## TiWAl [P-6m2]
r²SCAN results
volume per atom: 16 Å3/atom

## rhombohedral BaTiO3 [R3m], -3% uniaxial strain along [0001]
rigid-ion Morse (force field) results
remark: doubtful
volume per atom: 13 Å3/atom
measured: unstrained BaTiO3 (R3m): volume 12.84 Å³/atom (diffraction)